First-principles data

| Compound | Space group | Theory | Mean atomic volume [Å3/atom] | experiment |
|---|---|---|---|---|
| Ca₄PtO₆ | R-3c | r2SCAN | 12.8 | volume = 12.87 Å³/atom (296 K, diffraction) |